DFT results

rhombohedral ScSe$_{2}$Y in R$\bar{3}$m was studied in r²SCANh, where its ΔE$_{f}$ equals -1.91 eV per atom.

orthorhombic La$_{2}$O$_{5}$Sn in Pnma was studied in DFT (r2SCAN), where its volume per atom equals 15.5 Å3/atom.

tetragonal Hg$_{2}$Mg in I4/mmm was studied in DFT (r2SCAN), where its D$_{calc}$ equals 10.84 g cm⁻³, its ΔE vs. competing phases equals 19 meV atom⁻¹, its cohesive energy equals 1.01 eV per atom and its density of states at the Fermi level equals 0.25 per eV per atom.

Within DFT (r2SCAN), rhombohedral MoN$_{16}$Pt$_{7}$ in R$\bar{3}$ is found to have a maximum atomic magnetic moment μ$_{max}$ of 1.39 Bohr magnetons, a saturation magnetization of 0.12 T, a spin polarization ratio at the Fermi energy (absolute value) of 57 % and a min(E$_{non}$-FM) − E$_{FM}$ of 37 meV per magnetic atom.

TmPaO4 in P4/mmm was studied in DFT (r2SCAN), where its ΔE$_{f}$ equals -4.06 eV per atom.

orthorhombic AlLiO$_{4}$Ti in Imma was studied in DFT (r2SCAN), where its D$_{calc}$ equals 3.55 g cm⁻³, its ΔE vs. competing phases equals 40 meV atom⁻¹ and its cohesive energy equals 6.12 eV per atom.

Within r²SCAN+rVV10, Bi2MgSnO6 in R3 is found to have a magnetization M of 0.00 Bohr magnetons per atom.

monoclinic Bi$_{3}$Fe$_{4}$LaO$_{12}$ in Pm was studied in r²SCAN+U, where its volume per atom equals 12.1 Å3/atom.

Within DFT (r2SCAN), the tetragonal CoMg$_{2}$Sc$_{2}$(001) surface in I4/mmm (remark: on (001), next to Mg) is found to have a dissociative adsorption barrier of gas-phase CH$_{4}$ (r2SCAN) of 1.786 eV and a transition-state energy E$_{TS}$ for dissociative adsorption of CH$_{4}$ (r²SCAN) of 1.79 eV.

Within r²SCAN+rVV10, the monoclinic Br$_{2}$Cl$_{2}$Si(201) surface in C2/c is found to have a specific surface energy of 0.10 J/m².

Within DFT (r2SCAN), neutral Va$_{\mathrm{Pt}}$ in orthorhombic Ca$_{2}$Pt$_{2}$Zn in Immm is found to have a vacancy-induced Δμ$_{tot}$ of 0.00 Bohr magnetons.

Within DFT (r2SCAN), trigonal Ni$_{2}$O$_{9}$V$_{4}$ in P$\bar{3}$c1 is found to have a ΔE$_{f}$ of -2.27 eV per atom.

Within DFT (r2SCAN), triclinic Bi$_{12}$In$_{3}$MnO$_{28}$ in P1 is found to have a bulk elastic modulus of 107 GPa.

the orthorhombic CdMg$_{3}$S$_{4}$(021) surface in Cmmm was studied in r²SCAN+rVV10, where its specific surface energy equals 0.59 J/m².

tetragonal HfO$_{6}$Ti$_{2}$ in P4$_{2}$/mnm was studied in G0W0 with spin-orbit coupling, where its computed band gap equals 3.85 eV.

hexagonal Bi$_{3}$InZr$_{5}$ in P6$_{3}$/mcm was studied in DFT (r2SCAN), where its ΔE$_{f}$ equals -0.48 eV per atom.

orthorhombic CdP$_{2}$ in Pna2$_{1}$ was studied in hybrid DFT (HSE06), where its computed band gap equals 2.11 eV. Experiment gives CdP2 (P43212) a band gap of 2.06 eV (single crystal, 300 K).

The (001) surface of Ba2V3O9 in P21 was studied in r²SCAN+U, where its cation-site H$_{2}$O adsorption energy equals -0.87 eV, its cation-site CO adsorption energy equals -0.24 eV and its cation-site adsorption energy of CO relative to that of H$_{2}$O equals 0.63 eV.

Within DFT (r2SCAN), neutral Va$_{\mathrm{Cu}}$ in rhombohedral Cu$_{3}$DyS$_{3}$ in R$\bar{3}$ (μ_Cu at the Cu-rich limit) is found to have a defect formation energy of 0.11 eV.

the hexagonal Ge$_{2}$Ni$_{3}$Sr(0001) surface in P6$_{3}$/mmc was studied in DFT (r2SCAN) (remark: on (0001), with the saddle 0.68 eV below the gas), where its dissociative adsorption barrier of gas-phase H$_{2}$S (r2SCAN) equals 0.00 eV.

Within r²SCAN+U, O$_{2}$V(M1) in P2$_{1}$/c (remark: the magnetic order is undecided) is found to have a maximum atomic magnetic moment μ$_{max}$ of 0.82 Bohr magnetons, a saturation magnetization of 0.39 T and a min(E$_{non}$-FM) − E$_{FM}$ of 0.0 meV per magnetic atom.

rhombohedral BrPSr$_{2}$ in R$\bar{3}$m was studied in hybrid DFT (HSE06), where its computed lowest direct bandgap equals 2.37 eV and its computed band gap in the presence of spin-orbit coupling equals 2.21 eV.

the hexagonal Si$_{2}$Ta(20$\bar{2}$1) surface was studied in DFT (r2SCAN), where its work function φ equals 4.43 eV. Measurements on Si2Ta (P6222) find a work function of 4.71 eV (298 K).

Within DFT (r2SCAN), orthorhombic AgB$_{3}$O$_{5}$ in Pna2$_{1}$ is found to have a magnetization M of 0.00 Bohr magnetons per atom.